First-principles data

In experiments on SiO2 (amorphous), the electron affinity is 0.9 eV (300 K, approximate). DFT-PBEsol gives the alpha-cristobalite SiO₂(001) surface (7.0 Å film) an E_vac − E_CBM of 4.6 eV.

DFT-r2SCAN predicts that LuZrPtAu₃ in Cm (remark: doubtful: it includes the strain energy of another functional's geometry) has an enthalpy of mixing ΔH_mix from the C2/m end members LuZrAu₄ and LuZrPt₄ of -71.66 meV/atom.

DFT-r2SCAN predicts that the NaLiSiH₆(110) surface in F4̄3m (7.5 Å film) has a separation of the film's two opposite outermost atomic planes of 7.205 angstrom and a shortest nearest-neighbor distance of 1.533 angstrom.

In experiments on bulk BiI3 (R-3), the smallest direct gap is 1.96 eV (single crystal, spectroscopic ellipsometry). PBE0@PBE predicts that a free-standing 2D crystal of rhombohedral BiI₃ in R3̄ (1 layer) has a calculated minimum direct band gap of 4.204 eV.

DFT-PBE predicts that a neutral In vacancy (3-fold site) in In2NAs in R3m (52-atom cell, from the pure elements) (remark: doubtful: it includes the strain energy of another functional's geometry) has an E_form of 1.7 eV.

DFT (LDA) gives the ordered CdSe₀.₅Te₀.₅(112̄0) surface in P3m1 (6.7 Å film) an ionization energy of 5.7 eV.

MACE-MPA-0 (machine-learned potential) predicts that TiNiSi₂ in P4/mmm has a ΔEf of -0.5 eV/atom.

Experimentally, bulk SiC (3C, F-43m) has a smallest direct gap of 5.8 eV (X5v-X1c critical point transition, assigned with band calculation, reflectivity). PBE0@PBE predicts that the 3C-SiC(110) surface in F4̄3m (6.1 Å film, hydrogen-capped) has a calculated minimum direct band gap of 4.106 eV.

MACE-MPA-0 (machine-learned potential) gives BaSrTiSnO6 in F-43m (remark: doubtful: the cell and its end members may not have kept one structure) an enthalpy of mixing ΔH_mix from the Fm3̄m end members Ba₂TiSnO₆ and Sr₂TiSnO₆ of 5.213 meV/atom.

HSE06@PBE predicts that the Al₂SiO₅(001) surface in Cmcm (13.6 Å film) has an E_vac − E_CBM of 2.3 eV.

DFT-r2SCAN predicts that a free-standing 2D crystal of BiSbSeTe₂ in R3m (1 layer) (remark: doubtful) has an E_vac − E_CBM of 4.2 eV.

DFT-r2SCAN predicts that a neutral Ga-on-Sc antisite (site 2 of 2) in Sc3GaN4 in P4/mmm (32-atom cell) has an average outward displacement of the defect's nearest neighbors of -0.016 angstrom and a max. displacement of host atoms of 0.032 angstrom.

HSEsol predicts that ScInO₃ in R3c has a calculated width of the largest electronic gap close to EF of 4.337 eV and a calculated energy of the lowest unoccupied state relative to the highest occupied state of 4.337 eV.

MS2 predicts that a Vac_{Te}[0] center in ordered In₀.₅Ga₀.₅Te in R3̄m (28-atom cell) (remark: doubtful) has a DOS near EF (about ±0.4 eV) of 0.412 states/eV per atom.

DFT-PBEsol predicts that the ordered Ge₀.₅Sn₀.₅S₀.₅Se₀.₅(112̄0) surface in R3m (4.0 Å film) has an E_vac − E_CBM of 3.8 eV.

DFT-r2SCAN gives AgAl in P3m1 a DOS near EF (about ±0.4 eV) of 0.310 states/eV per atom.

DFT-r2SCAN predicts that La₃LuO₆ in Cm has a calculated minimum direct band gap of 4.333 eV.

DFT (LDA) gives a free-standing 2D crystal of ordered GaTe₀.₁₂₅Se₀.₃₇₅S₀.₅ a calculated band gap of 1.9 eV.

PBE+D3(BJ) predicts that a Vac_{Sn}[0] center (site 2 of 2) in TiSn₃Se₈ in P3̄m1 (36-atom cell, from the pure elements) has an E_form of 3.0 eV.

As measured, As2Se3 (phase not stated) has a smallest direct gap of 2.0 eV (single crystal, 300 K, optical absorption). DFT-HSE06 gives As₂Se₃ in R3̄m a calculated minimum direct band gap of 0.511 eV.

r²SCAN+rVV10 gives a Pd_{Ni} center (site 3 of 4) in Co₃Ni₄Cu₃ in P3m1 (25% Pd) a DOS near EF (about ±0.4 eV) of 0.782 states/eV per atom, a spin polarization P close to the Fermi level of -58.47 %, a total spin magnetic moment of the cell of 7.625 μB and a max. atomic spin moment ms of 2.033 μB.

PBE0@PBE predicts that the ordered AlSe₀.₅S₀.₅(100) surface in Pmn2₁ (11.2 Å film) has an ionization energy of 6.1 eV.

MACE-MPA-0 (machine-learned potential) gives Rb₂Cu₂Ti₂PN₃ in Fmm2 a ΔEf of -0.5 eV/atom.

DFT-r2SCAN gives ordered Na₀.₅Li₁.₅CO₃ in C2/m a ΔEf of -1.9 eV/atom.